Simulation summary

1. Ag4SnSb (P4mm): r2SCAN plasma frequency 6.01 eV, RMS Fermi velocity 9.94 ×10⁵ m/s, resistivity–mean free path product (ρλ) 13.9 ×10⁻¹⁶ Ω m², minimum plasma frequency 5.08 eV, maximum Drude plasma frequency 6.43 eV, ρλ along the most favorable axis 12.2 ×10⁻¹⁶ Ω m²
2. Ca$_3$MoN$_3$ (Cmcm): r2SCAN plasma frequency 0.41 eV, RMS Fermi velocity 1.74 ×10⁵ m/s, resistivity–mean free path product (ρλ) 610 ×10⁻¹⁶ Ω m², minimum plasma frequency 0.24 eV, maximum Drude plasma frequency 0.62 eV, ρλ along the most favorable axis 291 ×10⁻¹⁶ Ω m²
3. MgAg$_9$In$_2$ (P4/mmm): r2SCAN plasma frequency 7.30 eV, RMS Fermi velocity 11.6 ×10⁵ m/s, resistivity–mean free path product (ρλ) 11.2 ×10⁻¹⁶ Ω m², minimum plasma frequency 6.36 eV, maximum Drude plasma frequency 7.73 eV, ρλ along the most favorable axis 10.2 ×10⁻¹⁶ Ω m²
4. Sc4MgAg3 (Pmmm): r2SCAN plasma frequency 3.76 eV, RMS Fermi velocity 3.67 ×10⁵ m/s, resistivity–mean free path product (ρλ) 13.9 ×10⁻¹⁶ Ω m², minimum plasma frequency 3.46 eV, maximum Drude plasma frequency 4.26 eV, ρλ along the most favorable axis 11.8 ×10⁻¹⁶ Ω m²
5. BaSrSn$_2$Bi (Imm2): r2SCAN+rVV10 plasma frequency 2.64 eV, RMS Fermi velocity 5.14 ×10⁵ m/s, resistivity–mean free path product (ρλ) 38.3 ×10⁻¹⁶ Ω m², minimum plasma frequency 2.46 eV, maximum Drude plasma frequency 2.88 eV, ρλ along the most favorable axis 33.6 ×10⁻¹⁶ Ω m²
6. MgNb$_2$Ir$_3$ (P4/mmm): r2SCAN plasma frequency 6.04 eV, RMS Fermi velocity 5.25 ×10⁵ m/s, resistivity–mean free path product (ρλ) 8.26 ×10⁻¹⁶ Ω m², minimum plasma frequency 5.18 eV, maximum Drude plasma frequency 6.43 eV, ρλ along the most favorable axis 7.17 ×10⁻¹⁶ Ω m²
7. CaNi$_2$As$_2$ (I4/mmm): r2SCAN plasma frequency 4.74 eV, RMS Fermi velocity 5.53 ×10⁵ m/s, resistivity–mean free path product (ρλ) 12.4 ×10⁻¹⁶ Ω m², minimum plasma frequency 4.30 eV, maximum Drude plasma frequency 5.51 eV, ρλ along the most favorable axis 9.70 ×10⁻¹⁶ Ω m²; vs lab value: plasma energy 4.34 eV (single crystal, in the basal plane, 300 K, ab-plane reflectance)
8. SrIr$_2$In$_3$ (Cmcm): r2SCAN plasma frequency 3.29 eV, RMS Fermi velocity 4.52 ×10⁵ m/s, resistivity–mean free path product (ρλ) 22.8 ×10⁻¹⁶ Ω m², minimum plasma frequency 2.78 eV, maximum Drude plasma frequency 3.76 eV, ρλ along the most favorable axis 18.0 ×10⁻¹⁶ Ω m²
9. CoZnSb (F-43m): r2SCAN plasma frequency 6.18 eV, RMS Fermi velocity 5.96 ×10⁵ m/s, resistivity–mean free path product (ρλ) 7.83 ×10⁻¹⁶ Ω m²
10. CaYGa$_2$ (Fm-3m): r2SCAN plasma frequency 5.30 eV, RMS Fermi velocity 7.39 ×10⁵ m/s, resistivity–mean free path product (ρλ) 13.9 ×10⁻¹⁶ Ω m²
11. La$_4$Pd$_{12}$Ag (Im-3m): r2SCAN plasma frequency 3.74 eV, RMS Fermi velocity 7.21 ×10⁵ m/s, resistivity–mean free path product (ρλ) 26.0 ×10⁻¹⁶ Ω m²
12. Ti3V3Sb2 (R32): r2SCAN plasma frequency 1.76 eV, RMS Fermi velocity 1.36 ×10⁵ m/s, resistivity–mean free path product (ρλ) 24.2 ×10⁻¹⁶ Ω m², minimum plasma frequency 1.72 eV, maximum Drude plasma frequency 1.84 eV, ρλ along the most favorable axis 22.1 ×10⁻¹⁶ Ω m²
13. TaCo$_3$In$_2$ (P4/mmm): r2SCAN plasma frequency 2.97 eV, RMS Fermi velocity 3.94 ×10⁵ m/s, resistivity–mean free path product (ρλ) 23.8 ×10⁻¹⁶ Ω m², minimum plasma frequency 1.32 eV, maximum Drude plasma frequency 3.51 eV, ρλ along the most favorable axis 17.1 ×10⁻¹⁶ Ω m²
14. Co3Pd (I4/mmm): r2SCAN plasma frequency 6.67 eV, RMS Fermi velocity 5.87 ×10⁵ m/s, resistivity–mean free path product (ρλ) 8.15 ×10⁻¹⁶ Ω m², minimum plasma frequency 6.55 eV, maximum Drude plasma frequency 6.92 eV, ρλ along the most favorable axis 7.84 ×10⁻¹⁶ Ω m²
15. MgGa12 (Im-3): r2SCAN plasma frequency 8.90 eV, RMS Fermi velocity 12.5 ×10⁵ m/s, resistivity–mean free path product (ρλ) 8.06 ×10⁻¹⁶ Ω m²
16. Cs$_2$Cu$_2$PuO$_6$ (C2/m): r2SCAN+U plasma frequency 0.41 eV, RMS Fermi velocity 1.82 ×10⁵ m/s, resistivity–mean free path product (ρλ) 575 ×10⁻¹⁶ Ω m², minimum plasma frequency 0.04 eV, maximum Drude plasma frequency 0.55 eV, ρλ along the most favorable axis 339 ×10⁻¹⁶ Ω m²
17. BaNi$_9$As$_5$ (P6$_3$/mmc): r2SCAN plasma frequency 2.23 eV, RMS Fermi velocity 2.11 ×10⁵ m/s, resistivity–mean free path product (ρλ) 22.6 ×10⁻¹⁶ Ω m², minimum plasma frequency 1.51 eV, maximum Drude plasma frequency 2.51 eV, ρλ along the most favorable axis 18.7 ×10⁻¹⁶ Ω m²
18. Sc$_2$Mg (I4/mmm): r2SCAN plasma frequency 3.35 eV, RMS Fermi velocity 4.41 ×10⁵ m/s, resistivity–mean free path product (ρλ) 20.2 ×10⁻¹⁶ Ω m², minimum plasma frequency 2.67 eV, maximum Drude plasma frequency 3.65 eV, ρλ along the most favorable axis 17.7 ×10⁻¹⁶ Ω m²
19. La$_{12}$Ni$_5$In (Immm): r2SCAN plasma frequency 2.00 eV, RMS Fermi velocity 2.28 ×10⁵ m/s, resistivity–mean free path product (ρλ) 30.1 ×10⁻¹⁶ Ω m², minimum plasma frequency 1.93 eV, maximum Drude plasma frequency 2.10 eV, ρλ along the most favorable axis 27.0 ×10⁻¹⁶ Ω m²
20. ThAsS (P4/nmm): r2SCAN plasma frequency 5.21 eV, RMS Fermi velocity 8.58 ×10⁵ m/s, resistivity–mean free path product (ρλ) 16.9 ×10⁻¹⁶ Ω m², minimum plasma frequency 1.52 eV, maximum Drude plasma frequency 6.29 eV, ρλ along the most favorable axis 12.0 ×10⁻¹⁶ Ω m²
21. MgGa$_4$Al (P-6m2): r2SCAN plasma frequency 6.48 eV, RMS Fermi velocity 9.75 ×10⁵ m/s, resistivity–mean free path product (ρλ) 12.1 ×10⁻¹⁶ Ω m², minimum plasma frequency 5.60 eV, maximum Drude plasma frequency 6.88 eV, ρλ along the most favorable axis 10.9 ×10⁻¹⁶ Ω m²
22. YPt$_4$ (Imma): r2SCAN plasma frequency 4.27 eV, RMS Fermi velocity 4.31 ×10⁵ m/s, resistivity–mean free path product (ρλ) 13.2 ×10⁻¹⁶ Ω m², minimum plasma frequency 2.79 eV, maximum Drude plasma frequency 5.35 eV, ρλ along the most favorable axis 9.00 ×10⁻¹⁶ Ω m²
23. Y$_4$SiSb$_2$ (I-42d): r2SCAN+rVV10 plasma frequency 1.81 eV, RMS Fermi velocity 2.46 ×10⁵ m/s, resistivity–mean free path product (ρλ) 40.7 ×10⁻¹⁶ Ω m², minimum plasma frequency 1.80 eV, maximum Drude plasma frequency 1.84 eV, ρλ along the most favorable axis 39.9 ×10⁻¹⁶ Ω m²
24. SrPtAl (P2$_1$3): r2SCAN plasma frequency 3.76 eV, RMS Fermi velocity 5.87 ×10⁵ m/s, resistivity–mean free path product (ρλ) 22.6 ×10⁻¹⁶ Ω m²